Computed values

| formula | space group | experiment | method | result |
|---|---|---|---|---|
| Ga10CuLa3 | Pmmm, No. 47 | - | DFT (r2SCAN) | volume 20.8 Å³ per atom |
| HfGaCsCl6 | P-31c, No. 163 | - | r²SCAN+rVV10 | per-atom electron population of the occupied Cs(5p) states 6.0; Cs 5p-band center vs. VBM (occupied states) -6.99 eV; per-atom electron population of the occupied Ga(4s) states 2.0; Ga 4s-band center vs. VBM (occupied states) -2.20 eV; per-atom electron population of the occupied Ga(4p) states 0.8; per-atom electron population of the occupied Hf(5d) states 2.4 |
| Mn8BaO16 | P2/c, No. 13 | - | r²SCAN+U shifted to the HSE06 gap | computed offset of the absorption onset above the band gap 0.01 eV; absorption threshold for vertical transitions at α = 10 μm⁻¹ 1.75 eV; ideal solar conversion efficiency of a 0.5 micron thick PV cell without phonon-assisted absorption 29.5 % |
| barium monogermanide | Cmcm, No. 63 | - | DFT (r2SCAN) | formation energy per atom -0.72 eV atom⁻¹ |
| AgYBaS3 | Cmcm, No. 63 | - | DFT (r2SCAN) | electron effective mass 0.73 mₑ |
| Al3Mn4Ti | P4/mmm, No. 123 | - | DFT (r2SCAN) | interband ε2 averaged over 800–2500 nm 26 |
| ScBaRbSi3O9 | P2_1/c, No. 14 | - | hybrid DFT (HSE06) | computed minimum direct band gap 6.50 eV; computed Eg (with SOC) 6.50 eV |
| Al6GaAg2 | Immm, No. 71 | - | DFT (r2SCAN) | intensity reflection coefficient at 450 nm 83 %; intensity reflection coefficient at 550 nm 81 %; intensity reflection coefficient at 633 nm 81 %; intensity reflection coefficient at 650 nm 81 % |
| Pt3Pr7 | P6_3mc, No. 186 | - | DFT (r2SCAN) | Fermi-level DOS projected onto Pr 5d orbitals (per eV per Pr atom) 1.23; Fermi-level DOS projected onto Pt 5d orbitals (per eV per Pt atom) 0.15 |
| ZnAu6Sr2Si | R-3m, No. 166 | - | DFT (r2SCAN) | unscreened Drude ħω_p 4.85 eV; smallest eigenvalue of the unscreened plasma frequency tensor 3.88 eV; lowest-energy plasmon 9.71 eV; localized surface plasmon resonance quality factor −ε1/ε2 at 633 nm 0.61; solar-weighted absorptance of an optically thick sample 36 %; T_vis of a 10 nm film 36 % |
| yttrium palladium bismuthide | P6_3mc, No. 186 | YPdBi (F-43m): band gap 0.1 eV (4.6 K, scanning tunnelling spectroscopy) | hybrid DFT (HSE06) | computed energy band gap 0.00 eV |
| Rh12CaB6 | R-3m, No. 166 | - | DFT (r2SCAN) | Fermi-level DOS projected onto Ca 3d orbitals (per eV per Ca atom) 0.15; Fermi-level DOS projected onto Rh 4d orbitals (per eV per Rh atom) 1.05; Fermi-level DOS projected onto B 2p orbitals (per eV per B atom) 0.14 |